With r2SCAN+rVV10, we obtain for bismuth arsenide (R3m, No. 160) a volume of 28 A^3/atom.
With GFN1-xTB (tight binding), we obtain for Ge$_{3}$Si (Cm, No. 8) a volume of 24 A^3/atom.
With PET-OMat-S (machine-learned potential), we obtain for Ni$_{3}$Cu$_{3}$Al$_{2}$ (Pmm2, No. 25) a volume of 12 A^3/atom.
With PBE+D3(BJ), we obtain for antimony triselenide (C2/m, No. 12) a volume of 26 A^3/atom. In the lab, Sb2Se3 (Pnma) shows a volume of 27.09 Å³/atom (diffraction).
With rVV10, we obtain for MoReSe$_{4}$ (P-6m2, No. 187) a volume of 21 A^3/atom.
Calculations on Ge₃SSeTe (P3m1, #156) with r²SCAN yield a volume of 24 A^3/atom.
With r²SCAN, we obtain for Hf$_{2}$ZrTiO$_{8}$ (Pmm2, No. 25) a volume of 11 A^3/atom.
With LAK, we obtain for Cu$_{2}$TlTe$_{2}$ (I4/mmm, No. 139) (under biaxial strain of +1% in the (001) plane) a volume of 28 A^3/atom.
Calculations on HfZrN$_{2}$ (C2/m, No. 12) with PET-OMat-S (machine-learned potential) yield a volume of 12 A^3/atom.
Calculations on Se (P3121) (-0.75% biaxial strain in the (0001) plane) with r2SCAN+D3(BJ) (remark: doubtful: it relaxed to a cell whose proportions differ from the given one's by over 8%) yield a volume of 27 A^3/atom. Experiment gives unstrained Se (P3121) a volume of 27.26 Å³/atom (diffraction).
Calculations on Cd$_{5}$SeTe$_{4}$ (I4/mmm, No. 139) with PBE yield a volume of 28 A^3/atom.
With PBEsol, we obtain for KInHf$_{2}$Se$_{6}$ (Amm2, No. 38) (at p = 4 GPa) (remark: doubtful: the cell's symmetry or starting geometry may have kept it from a lower structure) a volume of 26 A^3/atom.
With PET-OMat-S (machine-learned potential), we obtain for 10H-zinc sulphide (P63mc (form 1) before relaxation) a volume of 20 A^3/atom. Experiment gives it a volume of 19.76 Å³/atom (10-layer polytype, diffraction).
Calculations on corundum-type In2O3 (R-3c) with SevenNet-0 (machine-learned potential) yield a volume of 13 A^3/atom. Measurements on it find a volume of 12.61 Å³/atom (diffraction).
With MACE-MPA-0 (machine-learned potential), we obtain for Ba$_{2}$TiSnO$_{6}$ (P4/mmm, No. 123) (under uniaxial strain of -1% in the [001] direction) a volume of 14 A^3/atom.
With r²SCAN, we obtain for L10 NiPt (ferromagnetic) a volume of 13 A^3/atom.
Calculations on TaTiC$_{2}$ (R-3m, No. 166) with PBE yield a volume of 11 A^3/atom.
With PBE, we obtain for Sn$_{6}$As$_{3}$I$_{2}$Cl (C2/m, No. 12) (at p = 1 GPa) a volume of 30 A^3/atom.
With PBEsol, we obtain for spinel Y$_{2}$CdS$_{4}$ (Fd-3m, No. 227) a volume of 25 A^3/atom.
Calculations on Os$_{4}$GeSi$_{3}$ (R3, No. 146) (under biaxial strain of -1.5% in the (11-20) plane) with PBEsol yield a volume of 13 A^3/atom.
Calculations on MgZnSSe (P3m1, No. 156) (under uniaxial strain of +0.8% in the [0001] direction) with vdW-DF-C09 yield a volume of 23 A^3/atom.
Calculations on Ga2AlBN4 (R3m) with PBEsol yield a volume of 10 A^3/atom.
With PBEsol, we obtain for ferroelectric LiNbO3 (R3c) (-1.6% uniaxial strain along [0001]) a volume of 10 A^3/atom. In the lab, unstrained LiNbO3 (R3c) shows a volume of 10.61 Å³/atom (293 K, diffraction).
Calculations on InGaNAs (R3m) with r²SCAN yield a volume of 19 A^3/atom.